First-principles data

* beryllium silver vanadium oxide (BeAgVO4) [I-4]: DFT-HSE06 calculated smallest direct gap 3.945 eV
* calcium lanthanum tantalum oxide (Ca2LaTaO6) [R-3], under an applied pressure of 20 GPa: DFT-HSE06 calculated smallest direct gap 5.548 eV
* Zr2S3Se [C2/m]: GW (G0W0 from PBEsol) calculated smallest direct gap 1.479 eV
* barium gallium niobium oxide (Ba2GaNbO6) [Fm-3m]: DD-RSH-CAM+SOC calculated smallest direct gap 6.048 eV
* rocksalt AlN, under biaxial strain of -1% in the (110) plane: DFT-HSE06 calculated smallest direct gap 7.476 eV; vs expt.: AlN (F-43m): smallest direct gap 5.93 eV (film, spectroscopic ellipsometry)
* Cu2CdSiS2Te2 [C2], +2% axial strain in the [001] direction: BEEF-vdW calculated smallest direct gap 0.507 eV
* calcium indium chloride (CaInCl3) [Cmcm]: DFT-HSE06 calculated smallest direct gap 4.427 eV
* Bi2O2Se [I4/mmm]: DFT-PBEsol calculated smallest direct gap 1.440 eV